DFT results

- Be₃SnS₃Se (Pmm2): B3PW91 calculated energy band gap 1.18 eV
- In₃Te₂S₂ (C2/m), using the Y₃Te₂S₂ cell parameters: N12 calculated energy band gap 0.00 eV
- In₄Co (Im3̄m): DFT-HSE06 calculated energy band gap 0.00 eV
- CsGaSe3 (Cc), +1.5% shear strain between [100] and [010]: DFT-HSE06 calculated energy band gap 2.84 eV; vs expt.: CsGaSe3 (P21/c): optical gap = 2.17 eV (at an unstated temperature, by diffuse reflectance, on a powder)